Computed values

formula & symmetry & case & experimental value & functional & remark & result \\
\hline
Cr$_2$PCl & P-4m2 & - & - & SevenNet-0 (machine-learned potential) & doubtful: the cell is unstable against strain in DFT & elastic constant C11 59.85 GPa; elastic constant C12 61.22 GPa; elastic constant C13 65.59 GPa; elastic constant C33 191.2 GPa; elastic constant C44 2.89 GPa \\
Al8P7As & Cm & - & - & HSE06@PBE & - & calculated band gap 1.18 eV \\
TiV$_4$Si$_3$ & I4/mcm & - & - & rVV10 & doubtful: it includes the strain energy of another functional's geometry & formation energy -0.48 eV/atom \\
farringtonite-type Co3P2O8 & P21/c & - & - & PBE+U & - & formation energy -2.18 eV/atom \\
Rb$_4$PtPdC$_4$ & P-3m1 & (0001) in-plane biaxial strain of +3%, no out-of-plane cell relaxation & - & PET-MAD-S 1.6 (machine-learned potential) & - & lowest optical phonon at the zone centre (negative if imaginary) 34.01 cm⁻¹ \\
face-centered tetragonal In & - & - & - & DFT (PBEsol) & doubtful & mean distance to the nearest neighbour 3.221 Å; mean distance from the In site to its 6 nearest neighbours 3.250 Å \\
FeCo9 & P-6m2 & - & - & DFT (PBE) & - & volume 10.9 Å³/atom \\
NiPS$_3$ & C2/m & sheared by +5.4% between the [010] and [001] axes & unstrained NiPS3 (monoclinic layered honeycomb, C2/m): ordered moment = 1.05 μB (for Ni, quoted from earlier experiment) & optB88-vdW & - & largest spin moment on one atom 1.054 μB \\
BiInCr$_2$O$_6$ & R3 & - & - & PBE+U & - & net magnetic moment 0.60 μB/atom \\
Nb$_3$VCN$_3$ & Pmm2 & -1% [010] uniaxial strain & - & PET-OMAD-S (machine-learned potential) & - & volume 10.2 Å³/atom \\
LiEuPb & P6$_3$mc & - & - & PBE+U & - & volume 28.9 Å³/atom \\
SnCd$_3$Se$_2$Te$_2$ & C2/m & - & - & DFT (PBEsol) & doubtful & density of states within about 0.2 eV of the Fermi level 0.140 states/eV per atom \\
ordered SnS$_{1.75}$Se$_{0.25}$ & P3m1 & - & - & PBE0@PBE & - & calculated smallest direct gap 2.656 eV \\
AgCu$_2$Sn & P-6m2 & - & - & DFT (PBEsol) & - & lowest optical phonon at the zone centre (negative if imaginary) 69.14 cm⁻¹ \\
Ni3Ga2VO8 & R-3m & - & - & PBE+U & - & largest spin moment on one atom 1.770 μB \\
MgZnCl4 & C2/m & -1.6% biaxial strain in the (100) plane & - & MACE-MPA-0+D3(BJ) (machine-learned potential) & - & energy relative to the unstrained cell 3.470 meV/atom; mean in-plane stress, positive in tension -1.649 GPa \\